We ran r²SCAN on Aurivillius-phase SrBi₂Nb₂O₉ (Cmc2₁, No. 36) (remark: the highest polar mode's) and found that its TO phonon wavenumber at the Brillouin zone centre is 885 cm^-1.
When YbTe (ytterbium telluride) (Fm3̄m, No. 225) is calculated with r²SCAN (remark: the same as without the splitting, since it is a metal in r²SCAN), the highest zone-centre mode frequency (LO/TO splitting included) is 116 cm^-1. Experiment gives it a zone-centre LO phonon of 145 cm⁻¹ (IR).
We ran revTPSS on Cs₅P₅Se₁₂ (P4̄, No. 81) and found that its unit-cell parameter a is 14.192 Å and its unit cell dimension c is 7.638 Å. When Cs5P5Se12 (P-4) is measured, a = 13.968, c = 7.546 Å (292 K, diffraction).
When PrAlO3 (R-3c) is calculated with r2SCAN0, the G_iso is 128 GPa, the polycrystalline elastic modulus E is 321 GPa, the Poisson coefficient ν in the isotropic approximation is 0.254, the elastic stiffness coefficient c11 is 386 GPa, the elastic stiffness coefficient c12 is 150 GPa and the elastic stiffness coefficient c13 is 106 GPa.
When monoclinic GaTe is calculated with RPBE (remark: it relaxed far from the starting structure; the highest polar mode's), the TO phonon wavenumber at the Brillouin zone centre is 254 cm^-1.
When Ga₄SnSe₇ (gallium tin selenide) (Pc, No. 7) is calculated with HSE06+D3 (remark: D3 may have made this false), the calculated smallest direct band-gap energy Eg,dir is 2.82 eV. In experiments on it, the band gap is 2.55 eV.
When γ′-Ni3Al (Pm-3m) is calculated with BEEF-vdW, the total magnetic moment per atom is 0.19 μ_B/atom. In the lab, Ni3Al (Pm-3m) shows a saturation moment per atom of 0.0575 μB (L12).
We ran B3LYP on Tb₄GaSbS₉ (Aea2, No. 41) and found that its cell volume per atom is 23.5 Å³ per atom. In experiments on Tb4GaSbS9 (Aea2), the volume is 21.94 Å³/atom (293 K, diffraction).
When KNO₃ phase II is calculated with r2SCAN+D3, the cell volume per atom is 15.1 Å³ per atom. When it is measured, the volume is 15.96 Å³/atom (298 K, diffraction).
When K₂CuGa₃Se₆ (potassium copper gallium selenide) (C2/c, No. 15) is calculated with DFT-LDA, the cell volume per atom is 24.6 Å³ per atom. Experiment gives it a volume of 26.18 Å³/atom (293 K, diffraction).
When Mn3O4 (I41/amd) is calculated with SCAN, the m_spin(Mn) is 3.91 Bohr magnetons. When it is measured, the ordered moment is 3.17 μB (hausmannite, for Mn, 29 K, octahedral B' site).
We ran HSE06+D3 on LiBa₄Ta₃O₁₂ (lithium barium tantalum oxide) (P6₃mc, No. 186) and found that its static k value is 31.5. In the lab, LiBa4Ta3O12 (8H) shows a static permittivity of 28 (polycrystal, 298 K).
When double perovskite Ba₂NiWO₆ is calculated with revPBE+D3, the cell volume per atom is 13.2 Å³ per atom. In experiments on it, the volume is 13.12 Å³/atom (diffraction).
We ran RPBE on vacancy-ordered double perovskite Rb₂TeBr₆ (Fm3̄m, No. 225) and found that its formation enthalpy is -1.05 eV atom⁻¹.
When BaB6 (Pm-3m) is calculated with PBE+D3, the formation enthalpy is -0.45 eV atom⁻¹. As measured, BaB6 (Pm-3m) has a formation enthalpy of -79.6 kcal/mol (298 K).
When HgF₂ (mercury fluoride) (Fm3̄m, No. 225) is calculated with vdW-DF-cx, the cell volume per atom is 14.3 Å³ per atom. In the lab, it shows a volume of 14.17 Å³/atom (diffraction).
When orthorhombic GeS is calculated with HSE, the high-frequency dielectric constant ε∞ is 9.20. In the lab, it shows an electronic permittivity of 14.8 (along c).
We ran PBE+D3 on Lu₅Si₃ (lutetium silicide) (P6₃/mcm, No. 193) and found that its formation enthalpy is -0.74 eV atom⁻¹.
We ran r2SCAN+rVV10 on La4FeSb2S10 (Pbcm) and found that its m_spin(Fe) is 3.17 Bohr magnetons.
We ran B3LYP on galena (PbS) (Fm3̄m, No. 225) and found that its highest zone-centre mode frequency (LO/TO splitting included) is 223 cm^-1 and its longitudinal optical phonon frequency at the Γ point is 223 cm^-1. Measurements on PbS (Fm-3m) find a zone-centre LO phonon of 223 cm⁻¹ (cubic).
When Cs₂MgSn₃Se₈ (cesium magnesium tin selenide) (P2₁2₁2₁, No. 19) (geometry optimized at the r²SCAN+rVV10 level) is calculated with B3LYP (remark: it relaxed far from the starting structure), the calculated smallest direct band-gap energy Eg,dir is 2.45 eV. Experimentally, Cs2MgSn3Se8 (P212121) has a band gap of 1.92 eV (orthorhombic).
We ran SCAN on K₃SmGa₃B₁₂S₁₂I (P6₃22, No. 182) (remark: 4f levels left out) and found that its calculated smallest direct band-gap energy Eg,dir is 2.82 eV. When K3SmGa3B12S12I (P6322) is measured, the optical gap is 2.35 eV (diffuse reflectance).
When K₃Ta₂AsS₁₁ (Cc, No. 9) is calculated with r2SCAN-L, the calculated Eg is 1.98 eV. As measured, K3Ta2AsS11 (Cc) has an optical gap of 2.21 eV (powder, electronic absorption spectroscopy).
When BaMnF₄ (barium manganese fluoride) (Cmc2₁, No. 36) is calculated with r2SCAN0, the m_spin(Mn) is 4.24 Bohr magnetons. Measurements on it find an ordered moment of 4.8 μB (for Mn, neutron diffraction).